Calculated properties

compound	symmetry	case	observed	theory	volume [Å³ per atom]
SrZn2MoN4	Pna21, orthorhombic	-	-	r2SCAN meta-GGA	14.2
PtTiO4	P-31m, trigonal	treated as non-magnetic	-	r²SCAN+U	10.5
KNa2Sc2TiSe6	C2/m, monoclinic	-	-	r2SCAN meta-GGA	23.5
Bi4OTe3IF3	P3m1, trigonal	-	-	r²SCAN+rVV10	24.7
Ti4Cu8Al3Sb	Pm-3m, cubic	-	-	r2SCAN meta-GGA	13.8
Li2MoTcO6	R3, rhombohedral	-	-	r²SCAN+U	10.0
Sr2RhO5	Pna21, orthorhombic	-	-	r2SCAN meta-GGA	13.4
Fe11O16	Pm	-	-	r²SCAN+U	11.1
AlTiN	I41md, tetragonal	-	-	r2SCAN meta-GGA	11.8
Cs3InBi2	Ibam, orthorhombic	-	-	r²SCAN+rVV10	48.2
Na10Cu6MgO12	Cm, monoclinic	-	-	r²SCAN+U	12.3
BaSe	Cmcm, orthorhombic	-	BaSe (Fm-3m): volume 35.94 Å³/atom (diffraction)	r²SCAN+rVV10	32.0
BaFeSn	P63/mmc, hexagonal	-	-	r2SCAN meta-GGA	31.9
ScAlP2	Pnma	-	-	r²SCAN+rVV10	20.1
KInSe2	C2/c, monoclinic	-	volume 31.17 Å³/atom (diffraction)	r²SCAN+rVV10	31.3
IrV2O5	P1, triclinic	-	-	r²SCAN+U	10.6
YCu3O3	R-3c, rhombohedral	-	-	r2SCAN meta-GGA	13.7
LiAgSn2F10·2H2O	P1	-	-	r2SCAN meta-GGA	12.1
Eu3Cu2Se4	P-1, triclinic	-	-	r2SCAN meta-GGA	25.2
Co2RhSi	P-3m1, trigonal	-	-	r2SCAN meta-GGA	12.3
Ni5SbSe2	I4/mmm	-	-	r2SCAN meta-GGA	15.8
Ba2MnO3	C2/c, monoclinic	-	Ba2MnO3 (Cc): volume 17.88 Å³/atom (diffraction)	r²SCAN+U	17.8
CaB2C2	Cmce	-	-	r²SCAN+rVV10	11.2
Ag3ZnO2	P31m	-	-	r2SCAN meta-GGA	14.2